Computed values

formula, space group, case, theory, remark, result, observed
orthorhombic InGa3N4, Amm2, "Pb_Ga defect (site 1 of 2), biaxial ε∥ = -0.5% in (010) ({110} in cubic indices), 16.7% Pb", DFT (PBE), -, lattice constant a 3.285 Å; lattice constant b 6.899 Å; lattice constant c 9.334 Å; mean distance from the doped site to its 4 nearest neighbours 2.213 Å; change in volume per atom 3.886 %, -
hexagonal ZrOs2 (10-10), P63/mmc, slab thickness = 4.5 Å, DFT (PBEsol), -, surface energy 2.96 J/m2, -
Ti2NbAl5, Pmm2, "neutral Ti vacancy (next to 10 Al and 2 Ti), 32-atom cell, from the pure elements", PET-MAD-S 1.6 (machine-learned potential), -, formation energy 2.02 eV, -
GaAl2N3, P3m1, "neutral Al vacancy (site 2 of 4), 48-atom cell", r2SCAN+D3(BJ), -, net spin moment of the cell 3 μB; largest spin moment on one atom 0.514 μB, -
cubic CsK3IBr3, Pm-3m, "Va_Cs× defect, relative to the pure elements, supercell of 32 atoms", PW91, doubtful: it includes the strain energy of another functional's geometry, formation energy 4.68 eV, -
Li2HfF6, P-31m, -, HSE06@PBE, -, calculated widest gap near the Fermi level 10.09 eV; calculated gap between filled and empty levels 10.09 eV, -
1T-TiSe2, P-3m1, "sheet, 3 layers", PBE+D3(BJ), -, work function 5.34 eV, -
Cu2O, Pn-3m, "Co substituting for Cu, 1 in 16", DFT (PBEsol), -, substitution energy 0.96 eV, -
Pd2Ni3, C2/m, "(100) surface, 11.0 Å film", DFT (PBEsol), -, work function 5.01 eV, -
GeSiO4, Cmmm, "(010) surface, 6.2 Å film", DFT (PBEsol), doubtful: it includes the strain energy of another functional's geometry, surface energy 0.97 J/m2, -
monoclinic Ta3Se2S2, Cm, -, MACE-MPA-0 (machine-learned potential), -, shear modulus (Hill average) 59.52 GPa; Young's modulus (Hill average) 151.4 GPa; highest zone-centre vibration of the computed cell 336.2 cm⁻¹, -
rhombohedral ScGeSbTe4, R3m, "nanosheet, layer count 1", rev-vdW-DF2, -, mean distance to the nearest neighbour 2.929 Å; height between the outermost atoms 10.65 Å; lattice constant a 4.184 Å, -
tetragonal MnFe (1 1 0), P4/mmm, slab thickness = 3.4 Å, DFT (PBE), doubtful: it includes the strain energy of another functional's geometry, surface energy 3.33 J/m2, -
hexagonal Ta2NbN3, P-6, "Nb_Ta× defect (6-fold site), 36-atom supercell", revPBE, -, density of states within about 0.4 eV of the Fermi level 0.123 states/eV per atom, -
LaYO3, R32, "Sr substituting for Y, 1 in 6", r2SCAN meta-GGA, -, substitution energy 4.40 eV, -
hexagonal Li2AuP, P63/mmc, -, DFT (PBE), -, lattice constant a 4.294 Å; lattice constant c 7.790 Å; density 6.457 g/cm³; mean distance to the nearest neighbour 2.528 Å; shortest distance between two atoms 2.479 Å, -
monoclinic yttrium(III) oxide (1 0 0), -, slab thickness = 11.3 Å, DFT (PBE), -, ionization potential 4.93 eV, -
tetragonal Co3Ni (1 1 0), P4/mmm, slab thickness = 5.2 Å, vdW-DF-cx, -, surface energy 3.38 J/m2, -
trigonal In2Ga4Sb3As3, P3m1, "Ga_i× defect, relative to the pure elements, supercell of 36 atoms", DFT-LDA, doubtful: it includes the strain energy of another functional's geometry, formation energy 0.82 eV, -
alpha-thorium orthosilicate, -, -, r2SCAN meta-GGA, -, volume 13.5 Å³/atom, volume 13.45 Å³/atom (diffraction)
orthorhombic MnCoPd2 (1 1 0), Pmmm, slab thickness = 8.9 Å, DFT (PBE), -, magnetic moment 1.62 μB/atom, -
orthorhombic CdMgBr2I2, Pmm2, "Te_I defect (next to 2 Cd), site fraction 1/8", PBE+D3(BJ), -, lattice constant a 4.237 Å; lattice constant b 4.187 Å; lattice constant c 12.03 Å; mean distance from the doped site to its 2 nearest neighbours 2.763 Å; change in volume per atom -0.559 %, -
CdHgSe2, P3m1, "(11-20) surface, 6.6 Å film", r2SCAN meta-GGA, -, electron affinity 4.33 eV, -
TaW2, Fmmm, -, DFT (PBE), -, formation energy -0.07 eV/atom, -
rhombohedral Ti2CN, R-3m, biaxial ε∥ = +1.5% in (0001) ∥ {111}_cubic, DFT-LDA, -, density of states within about 0.4 eV of the Fermi level 0.315 states/eV per atom, -
rhombohedral Hg2PBr, R3m, "Va_Hg× defect (3-fold site), relative to the pure elements, supercell of 28 atoms", PET-OMat-S (machine-learned potential), -, formation energy 1.46 eV, -
CdI2-type hafnium disulphide, -, "nanosheet, 2L", DFT-LDA, -, cleavage energy 0.20 J/m2, -
orthorhombic Sn2SiGeO8, Immm, -, HSE06 hybrid DFT, -, calculated band gap 3.72 eV, -
tetragonal WMoO6, P4cc, "N_O defect (next to 1 W), site fraction 1/24", rSCAN, -, largest spin moment on one atom 0.541 μB, -
trigonal GaAlNAs (11-20), P3m1, slab thickness = 7.2 Å, DFT (PBE), -, electron affinity 4.52 eV, -
orthorhombic Al5P3As2 (0 1 0), Imm2, slab thickness = 9.8 Å, DFT-LDA, -, ionization potential 5.68 eV, -
hexagonal SrCaMg4, P63mc, -, PET-MAD-S 1.6 (machine-learned potential), -, transverse speed of sound in a polycrystal 2.944 km/s; elastic Debye temperature 310.9 K, -